First-principles data

Crystal; Symmetry; System; experiment; Method; Remark; Average volume per atom [Å³/atom]
Au2Ni4In2BC; I4/mmm; -; -; hybrid DFT (HSE06); -; 13.3
La2GaAl2Ge; P-6m2; +1% biaxial strain in the (0001) plane; -; DFT (PBEsol); -; 23.6
Ga2STe2; No. 44; P = 4 GPa; -; DFT (r2SCAN); -; 26.1
TaWSiC3; No. 156; -; -; DFT (r2SCAN); -; 12.4
CsWBr6; R-3m; +1.5% biaxial strain in the (0001) plane; -; r2SCAN+SOC; -; 36.0
KLiSnS2; No. 12; -; -; hybrid DFT (HSE06); -; 27.4
In5P4As; No. 82; -; -; DFT (PBEsol); -; 25.9
Cs2Al2As2S; No. 12; P = 4 GPa; -; hybrid DFT (HSE06); -; 26.6
BaAg2S2; No. 141; -; BaAg2S2 (P-3m1): volume = 23.97 Å³/atom (diffraction); DFT (PBEsol); -; 25.6
Ti4AuAsN2; P-6m2; -; -; DFT-LDA; -; 12.5
Rb2MgGeTe4; No. 121; +0.8% biaxial strain parallel to (100); -; DFT-LDA; -; 33.1
CuAlSe2; No. 160; -; CuAlSe2 (I-42d): volume = 21.54 Å³/atom (diffraction); rVV10; -; 22.9
WPt2Ni2; No. 12; -; -; SevenNet-0 (machine-learned potential); doubtful: it relaxed to a cell whose proportions differ from the given one's by over 8%; 13.6
15R-SiC; -; +1.6% biaxial strain parallel to (11-20); unstrained SiC (P3m1): volume = 10.35 Å³/atom (diffraction); MACE-MPA-0 (machine-learned potential); -; 10.8
InB3N4; No. 215; -; -; DFT (r2SCAN); -; 8.1
HfTi2O; Cmmm; -; -; DFT (r2SCAN); -; 14.5
NiGe; No. 129; -3% biaxial strain parallel to (110); unstrained NiGe (Pnma): volume = 13.40 Å³/atom (diffraction); hybrid DFT (HSE06); -; 12.3
NaLiNb2O4; No. 187; 2:2 superlattice; -; DFT (r2SCAN); -; 10.2
MgCd3Hg2S6; P3m1; +0.8% uniaxial strain along [11-20]; -; BEEF-vdW; -; 26.5
YSc3C2S2; No. 156; -; -; DFT (r2SCAN); -; 16.3
Ba2ScNaO4; No. 123; -; -; r2SCAN+D3(BJ)-ATM; -; 18.5
In3SbS3; Cm; -; -; AM05; -; 31.5
NiWSe4; P2/c; -; -; DFT (PBEsol); -; 18.5
Ta2N; No. 194; -; -; DFT (PBEsol); -; 13.2